DFT results

formula & space group & system & expt. & functional & calculated E_gap [eV] \\
\hline
FePt2 & I4/mmm & (001) surface, 22.6 Å film & - & HSE06 hybrid DFT & 0.00 \\
PbGeI4 & C2/m & two-dimensional structure, 4 layers thick & - & r2SCAN meta-GGA & 2.43 \\
VNb2C2 & P4/mbm & - & - & DFT (PBEsol) & 0.00 \\
Pt2RbSe3 & R-3m & - & - & DFT (PBEsol) & 0.94 \\
Pd7AlGe2 & I4/mmm & (100) surface, 6.0 Å film & - & HISS & 0.00 \\
L12 InPt3(311) surface & Pm-3m & 4.8 Å slab & bulk InPt3 (Cu3Au type, Pm-3m): band gap = 0 eV (a metal, no gap) & HSE06 hybrid DFT & 0.00 \\
ordered ScTe0.5S0.5 & R3m & - & - & HSE06 hybrid DFT & 0.00 \\
Co3Zn & R-3m & (10-10) surface, 6.5 Å film & - & HSEsol & 0.00 \\
CuAg3(110) surface & P4/mmm & 8.0 Å slab & - & r2SCAN meta-GGA & 0.00 \\
Fe3S(100) surface & I-4 & 8.9 Å slab & - & HISS & 0.00 \\
CdZn3S4 & Pmn21 & - & Cd0.25Zn0.75S (alloy, P63mc): band gap = 3.2 eV (film, optical absorption) & r2SCAN meta-GGA & 2.24 \\
Au2ZnAt4 & I-42m & - & - & HSEsol & 0.89 \\